calcite-type GaBO3 by RPBE -> calculated band-gap energy 3.52 eV
AgCrS2 [No. 160], (0001) biaxial strain, ε = -4.5% by PET-OMat-S (machine-learned potential) -> E_strain 27.57 meV/atom, mean in-plane normal stress in the tension-positive convention -5.599 GPa
MgZn2 [No. 15] by DFT-r2SCAN -> formation energy per atom -0.03 eV/atom; vs lab value: MgZn2 (P63/mmc): formation enthalpy = -0.113 eV/atom (298 K, tin solution calorimetry)
MnWAl2 [No. 123] by DFT-PBE -> total magnetic moment per atom 0.62 Bohr magnetons per atom
CdI2-type SnSe2, +1.5% [1-100]/[11-20] shear strain by PBE+D3(BJ) -> E_strain 0.673 meV/atom, τ_shear 0.558 GPa
Ir3NiSi8 [No. 47] by LAK -> D(E) averaged from about 0.4 eV below to about 0.4 eV above E_F 0.253 states/eV per atom
K2Se3 [No. 36], (010) biaxial strain, ε = -2% by DFT (LDA) (remark: without LO-TO splitting) -> top zone-centre optical mode 236 cm⁻¹
GaS, two-dimensional crystal, both in-plane lattice constants changed by +2.4% by HSEsol -> calculated lowest direct bandgap 2.778 eV
CoNiAl2 [No. 44] by MACE-MPA-0 (machine-learned potential) -> formation energy per atom -0.63 eV/atom
rock-salt NaBr by DFT-PBEsol -> mean atomic volume 26.1 Å^3/atom; vs lab value: volume = 26.65 Å³/atom (305 K, diffraction)
Be3ZnSe4 [No. 215] by DFT-PBE -> mean atomic volume 18.9 Å^3/atom
Zn3InGaO6 [No. 160], (0001) biaxial strain, ε = +1.2% by DFT-PBEsol -> mean atomic volume 12.0 Å^3/atom
BiAs [No. 160], with the lattice vectors of BiSb by vdW-DF-C09 -> calculated band-gap energy 0.00 eV
BaSrTi2O6 [No. 123], uniaxially strained by -1.5% along [001] by DFT-PBE (remark: without LO-TO splitting) -> top zone-centre optical mode 727 cm⁻¹
wurtzite ZnO [No. 186] by DFT-PBEsol -> mean atomic volume 11.8 Å^3/atom; vs lab value: volume = 11.90 Å³/atom (298 K, diffraction)
B2 CoFe [Pm-3m], -3% uniaxial strain along [110], other dimensions held by MEAM (force field) -> E_strain 13.61 meV/atom, uniaxial stress (tension positive) -12.89 GPa